Computed values

- NiIn2Sn (Cmcm): r²SCAN volume 21 Å^3/atom
- BaAlGeBi (I4/mmm): r²SCAN volume 29 Å^3/atom
- FeRh2Cu (Fm-3m): r²SCAN volume 13 Å^3/atom
- Na4CoO4 (Cmcm): r²SCAN volume 14 Å^3/atom
- CsHgCl3 (Pnma): r²SCAN+rVV10 volume 30 Å^3/atom [experimental value: CsHgCl3 (P21/c): volume 31.11 Å³/atom (diffraction)]
- KSCN (Cm): r²SCAN volume 25 Å^3/atom [experimental value: KSCN (Pbcm): volume 20.93 Å³/atom (diffraction)]
- PrFe2B6 (Immm): GGA-PBE volume 9 Å^3/atom
- Na2Se (Pnma): r²SCAN+rVV10 volume 23 Å^3/atom [experimental value: Na2Se (Fm-3m): volume 26.31 Å³/atom (diffraction)]
- Ba2Mg15Al2 (R-3m): r²SCAN volume 26 Å^3/atom
- MgMnS2 (Imm2): r²SCAN+rVV10 volume 17 Å^3/atom
- Co2Ni7H3 (P-31m): r²SCAN volume 8 Å^3/atom
- SrCaPb (Pnma): HSE volume 36 Å^3/atom [experimental value: volume 35.84 Å³/atom (diffraction)]
- NpAs (Fm-3m): r²SCAN volume 26 Å^3/atom [experimental value: volume 24.67 Å³/atom (diffraction)]
- BaTi2Se4 (P-1): r²SCAN volume 27 Å^3/atom
- V5Pd (P-3m1), no spin: GGA-PBE volume 14 Å^3/atom
- Sr3Bi2 (P-3m1): r²SCAN+rVV10 volume 40 Å^3/atom